Calculated properties

Q: What does PET-OMAD-S (machine-learned potential) give for C2GaNb3 (P63/mmc, #194)?
A: The formation energy is -0.6 eV per atom.

Task: estimate the PET-OMat-S (machine-learned potential) result for hexagonal BMg3N3 (at 12 GPa).
Answer: volume 11 Å³ per atom
Experiment gives BMg3N3 (P63/mmc) at ambient pressure a volume of 12.46 Å³/atom (diffraction).